First-principles data

When vacancy-ordered double perovskite Cs2PtCl6 (Fm-3m) is calculated with DFT (PBEsol), the density is 4.221 g/cm³, the average distance from each atom to its closest neighbor is 2.609 Å, the unit-cell edge length a is 10.20 Å and the mean Cs-site bond distance (CN = 12) is 3.612 Å. In the lab, Cs2PtCl6 (Fm-3m) shows a density of 4.197 g/cm³ and a = 10.2 Å (K2PtCl6 type). We ran DFT (PBE) on monoclinic Ag10Cu2Sn3Sb (Pm) (-0.8% [010] uniaxial strain) and found that its average DOS within approximately ±0.4 eV of the Fermi level is 0.259 states/eV per atom. We ran r2SCAN meta-GGA on tetragonal VFe2Co (P4/mmm) (+1.5% [100] uniaxial strain) (remark: doubtful) and found that its average DOS within approximately ±0.2 eV of the Fermi level is 0.699 states/eV per atom, its mean Fermi velocity ⟨vF⟩ is 3.266 10⁵ m/s, its spin polarization around the Fermi energy is -21.80 % and its maximum local spin moment is 2.535 Bohr magnetons. When rutile-type manganese difluoride is calculated with HSE03, the magnetic moment per atom is 0.00 μ_B/atom. When orthorhombic YIn3N4 (Cmmm) (-1.5% (100) biaxial strain) is calculated with MACE-MPA-0 (machine-learned potential), the average volume per atom is 13.2 Å^3/atom. When trigonal NbWC (P3m1) (-1% [11-20] uniaxial strain) is calculated with vdW-DF-C09, the average volume per atom is 13.0 Å^3/atom. We ran PET-OMat-S (machine-learned potential) on cubic LiRuIn2 (Fm-3m) and found that its formation energy is -0.13 eV per atom. We ran PET-MAD-S 1.6 (machine-learned potential) on tetragonal ordered Rb0.5K0.5MgF3 (P4/mmm) and found that its average volume per atom is 12.9 Å^3/atom. When tetragonal TiIrCoAl (P4mm) is calculated with SevenNet-0 (machine-learned potential) (remark: without LO-TO splitting), the maximum zone-center phonon frequency (no LO-TO splitting) is 351 cm⁻¹. When orthorhombic TiTa2Si6 (C222) is calculated with rSCAN (remark: doubtful: it includes the strain energy of another functional's geometry), the formation energy is -0.49 eV per atom. When monoclinic ordered WS1.25Se0.75 (Cm) is calculated with MACE-MPA-0+D3(BJ) (machine-learned potential), the average volume per atom is 18.9 Å^3/atom. We ran r2SCAN meta-GGA on trigonal ordered InTe0.5Se0.25S0.25 (P3m1) (-0.75% (0001) biaxial strain) and found that its conduction-band effective mass is 0.11 m_e. When triclinic ordered Ta0.25Nb0.75P (P1) (Cm ordering) is calculated with DFT (PBEsol), the average volume per atom is 15.5 Å^3/atom. When a two-dimensional (2D) nanosheet of BiVTe3 is calculated with DFT (PBE), the calculated energy band gap is 0.00 eV. We ran CHGNet 0.3.0 (machine-learned potential) on trigonal ordered Mg0.5Zn0.5O (P3m1) (-3% biaxial strain in (10-10), no Poisson relaxation) and found that its strain energy is 22.63 meV/atom and its average in-plane stress (tensile positive) is -13.17 GPa. When tetragonal BAlP2 (P-4m2) is calculated with DFT (PBEsol), the average volume per atom is 15.7 Å^3/atom. We ran DFT (PBE) on MnFePtCo (Pmmm) (-0.5% biaxial strain in the (100) plane) and found that its magnetic moment per atom is 0.00 μ_B/atom. We ran r2SCAN meta-GGA on tetragonal CdScAlTe4 (I-4) and found that its formation energy is -0.77 eV per atom. When hexagonal CsTiBr3 (P6_3/mmc) is calculated with DFT (PBEsol), the average volume per atom is 29.9 Å^3/atom. Experiment gives it a volume of 32.27 Å³/atom (diffraction). When Au4NBr (P-43m) is calculated with PET-OMat-S (machine-learned potential), the formation energy is 0.49 eV per atom. We ran DFT (PBEsol) on MoAl (Cmmm) and found that its average DOS within approximately ±0.2 eV of the Fermi level is 0.562 states/eV per atom and its mean Fermi velocity ⟨vF⟩ is 6.149 10⁵ m/s. When tetragonal SrLaCuO4 (I4mm) (+1.5% (001) biaxial strain) is calculated with r2SCAN meta-GGA, the average DOS within approximately ±0.2 eV of the Fermi level is 0.236 states/eV per atom, the strain energy is 3.432 meV/atom and the average in-plane stress (tensile positive) is 2.996 GPa. When hexagonal ordered Ru2Ge0.5Si0.5 (P-6m2) is calculated with MACE-MPA-0 (machine-learned potential), the elastic stiffness c11 is 347.5 GPa, the elastic stiffness c12 is 367.0 GPa, the elastic stiffness c13 is 194.4 GPa, the elastic stiffness c33 is 359.3 GPa and the elastic stiffness c44 is 25.96 GPa. We ran rev-vdW-DF2 on trigonal InGaSbBr (P3m1) and found that its calculated energy band gap is 0.00 eV. When cubic AuMn (Pm-3m) is calculated with PET-OMat-S (machine-learned potential) (remark: not the ground state), the shear modulus (VRH average) is 27.67 GPa, the Young's modulus (Voigt–Reuss–Hill average) is 76.27 GPa, the elastic stiffness c11 is 113.0 GPa, the elastic stiffness c12 is 100.2 GPa, the elastic stiffness c44 is 64.69 GPa and the Voigt-Reuss-Hill Poisson ratio ν_VRH is 0.378. When orthorhombic PbZnSeTe (Fmmm) (under 6 GPa) is calculated with PET-OMat-S (machine-learned potential), the average volume per atom is 24.1 Å^3/atom. We ran r2SCAN meta-GGA on hafnon (hafnium orthosilicate) (remark: doubtful) and found that its conduction-band effective mass is 4.52 m_e. We ran DFT (PBEsol) on hexagonal Ba3SrTa2O9 (P6_3/mmc) (remark: doubtful) and found that its conduction-band effective mass is 1.25 m_e. We ran r2SCAN meta-GGA on orthorhombic ZrMoSiGe (Pmmm) and found that its density is 7.207 g/cm³, its average distance from each atom to its closest neighbor is 2.669 Å, its unit-cell edge length a is 3.533 Å, its unit-cell parameter b is 4.001 Å, its cell length c is 4.692 Å and its mean Mo-site bond distance (CN = 12) is 2.896 Å. We ran DFT (PBEsol) on monoclinic PbZn5S2Se4 (Cm) and found that its average volume per atom is 23.1 Å^3/atom. When rhombohedral Co3Cu3Sn2 (R-3m) is calculated with DFT-LDA (remark: doubtful: it includes the strain energy of another functional's geometry), the formation energy is 0.08 eV per atom. We ran r2SCAN meta-GGA on monoclinic Sn2SiGe3 (Cm) (+1% [010] uniaxial strain) and found that its longest center-to-vertex distance in the Ge coordination polyhedron is 2.693 Å and its mean transverse strain ε_trans is -0.198 %.